Computed values

* AgCuAl2 (Fm-3m, cubic): PBEsol density 6.411 g/cm3, avg. NN distance rNN 2.666 angstrom, unit-cell edge length a 6.158 angstrom, average nearest-neighbor distance at the 8-coordinate Ag site 2.666 angstrom
* rhombohedral barium titanate, +1.5% uniaxial strain along [0001]: r2SCAN conduction-band effective mass 1.06 m_0; vs measured: unstrained BaTiO3 (P4mm): electron mass 6.5 m_e
* B1 calcium telluride: PBEsol conduction-band effective mass 0.33 m_0
* CsCl-type ScRu: PBEsol average volume per atom 16 Å3/atom; vs measured: volume 16.43 Å³/atom (diffraction)